compound & space group & system & functional & remark & result & experiment \\
\hline
MoSSe & P-6m2, hexagonal & +2% biaxial strain in the (0001) plane & GFN1-xTB (tight binding) & doubtful: it relaxed to a cell whose proportions differ from the given one's by over 8% & theoretical Eg 0.29 eV & MoSSe (P3m1): optical gap 1.68 eV (film, 1 layer, photoluminescence) \\
ZrPtS4 & P2/m, monoclinic & -3% biaxial strain in the (100) plane, other dimensions held & GW (G₀W₀@PBE) & - & theoretical Eg 0.93 eV & - \\
Ge2V2Te5 & P-3m1, trigonal & - & rVV10 & - & lowest optical-branch frequency at the BZ center (negative for an imaginary mode) -44.01 1/cm & - \\
Hf2ZrTiS8 & - & 2D sheet & DFT (PBEsol) & - & length of lattice vector a 3.555 Å; b-axis lattice constant 12.30 Å; average nearest-neighbor distance 2.483 Å; thickness t measured between outermost atomic centres 2.967 Å & - \\
TiCo2Al2 & I4/mmm, tetragonal & - & PET-OMat-S (machine-learned potential) & - & modulus of rigidity (Hill average) 71.40 GPa; Young's modulus (Voigt–Reuss–Hill average) 181.9 GPa; single-crystal elastic constant C11 196.7 GPa; single-crystal elastic constant C12 74.36 GPa; single-crystal elastic constant C13 123.3 GPa; single-crystal elastic constant C33 176.4 GPa & - \\
Pb2Ge & Fm-3m & - & DFT (PBEsol) & - & single-crystal elastic constant C44 4.70 GPa; Poisson's ratio from the Hill-averaged bulk and shear moduli 0.434; speed of sound (longitudinal, polycrystalline) 2.465 km/s; shear sound speed (polycrystalline) 0.842 km/s; ΘD (elastic) 92.17 K & - \\
Al6N5P & P3m1, trigonal & - & SevenNet-0 (machine-learned potential) & - & volume 11.8 Å3/atom & - \\
SnTiSe3Te & P21/m & - & rev-vdW-DF2 & - & crystal density 5.742 g/cm3; average nearest-neighbor distance 2.661 Å; length of lattice vector a 6.582 Å; b-axis lattice constant 3.726 Å; length of lattice vector c 12.53 Å; lattice angle β of the conventional cell 90.86 degrees & - \\
CoRhAl2 & P4/mmm & - & DFT (PBEsol) & doubtful: it includes the strain energy of another functional's geometry & E_form -0.84 eV atom⁻¹ & - \\
InBNSb & Cm, monoclinic & - & DFT (PBE) & - & E_form 0.41 eV atom⁻¹ & - \\
CdSnO2 & P4/mmm & - & DFT (PBEsol) & - & E_form -0.98 eV atom⁻¹ & - \\
Y3NbO7 & Cmcm, orthorhombic & - & DFT (PBE) & - & harmonic average of the effective mass of holes over crystal directions 2.006 mₑ & - \\